Simulation summary

[PBEsol] Ta3NbCr2 (P4/mmm): calculated band gap E_g = 0.0 eV
[OFR2] ordered CaAuAs0.5Sb0.5 (P3m1): calculated band gap E_g = 0.0 eV
[r2SCANh] MgSbO2F (P21/m), under uniaxial strain of +1% in the [001] direction: calculated band gap E_g = 4.4 eV
[HSE06] ordered PtAs0.5P1.5 (P21): calculated band gap E_g = 1.4 eV
[mTASK] AgInSeTe (I212121): calculated band gap E_g = 1.0 eV
[HSE06+D3] tetragonal CHN, pressure: 6 GPa: calculated band gap E_g = 7.3 eV
[TASK] AlB2N3 (P63mc), at 8 GPa: calculated band gap E_g = 5.1 eV
[rMS-RPBEl] ordered Ga0.8Al0.2P0.8As0.2 (Imm2): calculated band gap E_g = 1.7 eV
[HSE06] CsGaH4 (F-43m): calculated band gap E_g = 5.8 eV
[SCAN0] CdZnSSe (P3m1), -1.6% biaxial strain in the (0001) plane: calculated band gap E_g = 3.1 eV [lab value: Cd0.5Zn0.5S0.5Se0.5 (wurtzite, P63mc): band gap 2.43 eV (film, 300 K, optical transmission)]
[r2SCAN+rVV10] Sc4AlN5 (I4/m): calculated band gap E_g = 0.6 eV
[PBEsol] AuNi2In (F222): calculated band gap E_g = 0.0 eV
[DD-r2SCANH] K2CuIrH6 (P-3m1), +1% biaxial strain in the (0001) plane, other dimensions held: calculated band gap E_g = 4.5 eV
[M06-SX] Li2GeSTe2 (P3m1): calculated band gap E_g = 0.0 eV
[HSE06] In7PAs6 (R3m): calculated band gap E_g = 0.5 eV
[r2SCAN] Hf-Ir-Cu compound HfIrCu (Cmcm), (010) in-plane biaxial strain of +1.6%: calculated band gap E_g = 0.0 eV
[DD-PBE0+SOC] ordered In0.5Al0.5P0.25Sb0.25As0.5 (Pm): calculated band gap E_g = 1.0 eV
[HSE06] Zr6Ga2FeN3 (C2/m): calculated band gap E_g = 0.0 eV
[r2SCANh] ordered In0.25Ga0.25Al0.5P0.5Sb0.5 (P2): calculated band gap E_g = 1.1 eV
[HSE06] potassium rubidium bismuth fluoride (K2RbBiF6) (R3), +3% equibiaxial strain in (11-20), other strain components zero: calculated band gap E_g = 6.2 eV
[HSE06] silver cadmium gallium sulfide (AgCd2GaS4) (I-42m): calculated band gap E_g = 2.1 eV [lab value: AgCd2GaS4 (orthorhombic, Pmn21): optical gap 2.15 eV (300 K)]
[evGW@r2SCAN] scandium aluminum nitride (Sc2AlN3) (C2/m): calculated band gap E_g = 1.7 eV
[PBEsol] magnesium silver gallium selenide (Mg2AgGaSe4) (I-42m), +1.12% [100]/[001] shear strain: calculated band gap E_g = 1.3 eV
[HSE06] silver plumbite (Ag2PbO2) (C2/c): calculated band gap E_g = 2.3 eV
[AM05] lithium strontium silver oxide (LiSr2AgO4) (P4/mmm), under uniaxial strain of +3% in the [001] direction: calculated band gap E_g = 0.5 eV
[HSE06] silicon dioxide (SiO2) (C2), (010) in-plane biaxial strain of -1.6%: calculated band gap E_g = 7.6 eV [lab value: unstrained SiO2 (phase not stated): band gap 9.0 eV (300 K)]
[CAM-B3LYP] lutetium indium gallium oxide (LuIn2GaO6) (P-6m2): calculated band gap E_g = 6.3 eV
[SOGGA11] tungsten triselenide (WSe3) (Pm-3m), (001) in-plane biaxial strain of +2.4%: calculated band gap E_g = 0.0 eV
[HSE06] LaAuGa2 (R-3m), -1.5% biaxial strain in the (0001) plane: calculated band gap E_g = 0.0 eV
[HSE06] AgCuHgGeSe4 (I-4): calculated band gap E_g = 0.4 eV
[optB88-vdW] Hf3S2SeTe3 (R3), (0001) in-plane biaxial strain of -2%: calculated band gap E_g = 0.0 eV
[r2SCAN0] ordered Cs0.5Rb0.5CdP (P-3m1): calculated band gap E_g = 1.9 eV